[PET-OMat-S (machine-learned potential)] GaAlO₃ (space group R3̄, #148), external pressure of 4.5 GPa: volume per atom = 9.2 Å³/atom
[PBEsol] NiAs-type PtSn (space group P6₃/mmc, #194), -1% uniaxial strain parallel to [112̄0]: volume per atom = 20.0 Å³/atom; vs observed: unstrained PtSn (P63/mmc): volume 19.81 Å³/atom (diffraction)
[SevenNet-l3i5 (machine-learned potential)] RbLaSn2O6 (space group I-42m): volume per atom = 14.0 Å³/atom
[PBE] CoV₂C₂ (space group Pnnm, #58): volume per atom = 8.9 Å³/atom
[PBE+D3(BJ)] W₃VS₈ (space group Pmm2, #25), +1.6% uniaxial strain parallel to [100]: volume per atom = 17.3 Å³/atom
[Stillinger-Weber (force field)] 10H-zinc monosulfide (space group P6₃mc, #186), -1.2% uniaxial strain parallel to [0001]: volume per atom = 19.7 Å³/atom; vs observed: unstrained ZnS (10-layer polytype, P63mc): volume 19.76 Å³/atom (diffraction)
[Stillinger-Weber (force field)] Zn₅S₃Se₂ (space group R3m, #160): volume per atom = 21.1 Å³/atom
[LDA] SnWSe₄ (space group P2/m, #10): volume per atom = 22.9 Å³/atom
[MACE-MPA-0 (machine-learned potential)] TaV₂CN₂ (space group Amm2, #38): volume per atom = 9.7 Å³/atom
[PBE] SmZnSi (space group P4/nmm), -3% uniaxial strain along [100]: volume per atom = 20.7 Å³/atom
[r2SCAN] Cd₂HfSnO₆ (space group C2/m, #12): volume per atom = 12.4 Å³/atom
[PBE+U] YFeSi₂O₇ (space group C2, #5): volume per atom = 12.0 Å³/atom
[PBEsol] Ag₂Cu₂SeTe (space group P4mm, #99): volume per atom = 18.1 Å³/atom
[PBE] PtPd₂Ni₃Si₃ (space group Amm2, #38): volume per atom = 12.8 Å³/atom
[MACE-MPA-0 (machine-learned potential)] Nd₂ZnTiO₆ (space group P4/mmm, #123), external pressure of 15 GPa: volume per atom = 11.3 Å³/atom
[PBE] FeAs2CrP6 (space group C2/c): volume per atom = 16.2 Å³/atom
[MACE-MPA-0 (machine-learned potential)] AlB₂P₂As (space group P3m1, #156), +2% (101̄0) biaxial strain: volume per atom = 14.9 Å³/atom
[rVV10] thallium monofluoride (space group Fm3̄m, #225): volume per atom = 21.9 Å³/atom; vs observed: TlF (Pma2): volume 20.52 Å³/atom (diffraction)
[PET-OMat-S+D3(BJ) (machine-learned potential)] ScCuTe₂ (space group P3m1, #156), +2% uniaxial strain parallel to [112̄0]: volume per atom = 25.2 Å³/atom
[revPBE+D3(BJ)] Rb₂PbSnCl₆ (space group P4/mmm, #123): volume per atom = 35.4 Å³/atom
[PBEsol] ZrCu2Ag (space group Fm-3m): volume per atom = 15.3 Å³/atom
[PBEsol] Ag₃Cu₅O₄ (space group Cm, #8), +0.8% uniaxial strain parallel to [001]: volume per atom = 14.1 Å³/atom
[PET-OMat-S (machine-learned potential)] KCo₂Hg₉ (space group P6/mmm, #191), -2% uniaxial strain parallel to [11̄00]: volume per atom = 25.0 Å³/atom
[PET-MAD-S 1.6+D3(BJ) (machine-learned potential)] M'-yttrium orthotantalate (space group P2/c, #13), -0.5% (100) biaxial strain: volume per atom = 12.1 Å³/atom; vs observed: unstrained YTaO4 (P2/c): volume 12.25 Å³/atom (diffraction)